Na3AgSe2 (P-4m2), temperature: 300
functional: PET-MAD, anharmonic (SCPH), on a structure that the potential relaxed and DFT didn't
static frequency of the softest supercell mode at 300 K from SCPH with an MLIP: 31 cm^-1
static frequency of the softest cell-doubling mode at 300 K (SCPH, machine-learned potential): 31 cm^-1
static frequency of the lowest Γ-point optical phonon, if polar, at 300 K from SCPH with a machine-learned potential: 52 cm^-1
SCPH anharmonicity score at 300 K computed with a machine-learned interatomic potential: 0.37
MLIP-based SCPH lattice vibrational free energy at 300 K: -43.1 meV per atom
dynamical stabilization temperature (SCPH, machine-learned potential): 0.0 K

LiAgTe (P4/nmm)
functional: r2SCAN+rVV10, at 300 K with vibrations
phonon-corrected volume V at 300 K from the r2SCAN meta-GGA: 22.48 Å³/atom

Ra2SbTe2F3 (Aem2)
functional: rev-vdW-DF2
magnetic moment per atom: 0.00 μ_B/atom

K2LiCuTe2 (P-4m2)
functional: r2SCAN+rVV10
volume: 27.6 Å³/atom

RuZn3 (Pm-3m)
functional: r²SCAN
volume: 13.3 Å³/atom
experimental value: RuZn3 (I4/mmm): volume 13.80 Å³/atom (293 K, diffraction)

(CF4)(ClF3) (Cm)
functional: r²SCAN
Vzz(Cl): -73.53 10²¹ V/m²
asymmetry parameter of the electric field gradient at the chlorine site: 0.04
ν_NQR(³⁵Cl): 72.65 MHz
³⁵Cl nuclear quadrupole coupling constant: 145.26 MHz

rock-salt BaS (Fm-3m)
functional: vdW-DF-cx
ΔHf: -2.23 eV atom⁻¹
experimental value: formation enthalpy -460 kJ/mol (298 K, tabulated standard enthalpy)

VO(OH)2 (Amm2)
functional: r2SCAN+rVV10
mass per unit volume: 3.37 g/cm3
formation energy with respect to competing phases: 10 meV per atom
crystal binding energy relative to isolated atoms: 4.89 eV atom⁻¹
experimental value: VO(OH)2 (duttonite, C2/c): density 3.24 g/cm³ (calculated from X-ray cell)

Cs2HgO (R3m)
functional: r2SCAN+rVV10
volume: 32.8 Å³/atom

Ba3PI3 (Pm-3m)
functional: DD-RSH-CAM with spin-orbit coupling
calculated excess of the smallest direct bandgap over the fundamental bandgap at the DD-RSH-CAM level: 0.00 eV

BaNb2O3N2 (C2/m)
functional: HSE06
calculated min. direct gap: 1.58 eV

NaNbMoO6 (P1)
functional: r²SCAN
mass per unit volume: 4.41 g/cm3
crystal binding energy relative to isolated atoms: 5.78 eV atom⁻¹

4H-SnS2, temperature: 300
functional: Boltzmann equation in r2SCAN+rVV10
orientation-averaged phonon thermal conductivity at 300 K from r²SCAN Boltzmann transport calculations: 10.60 W/(m·K)
lattice thermal conductivity along the least conductive direction at 300 K (BTE, r2SCAN): 2.01 W/(m·K)
lattice thermal conductivity anisotropy κ_max/κ_min at 300 K (dispersion-corrected r2SCAN): 7.4
mean phonon Γ/ω (r2SCAN+vdW, 300 K): 1.9 %
off-diagonal fraction κOD/κL at 300 K (BTE, r2SCAN): 1 %
experimental value: SnS2 (P-3m1): thermal conductivity 3.45 W/(m K) (nanostructure, 16 nm, in the basal plane, 295 K, microfabricated thermoelectric measurement platform)

PbInCl3 (R3c)
functional: r²SCAN
εs: 26.7

IO2F (C2)
functional: DD-r2SCANH with spin-orbit coupling
calculated E_gap: 4.74 eV

CsSbTe2 (R-3m)
functional: PBE
ΔHf: -0.53 eV atom⁻¹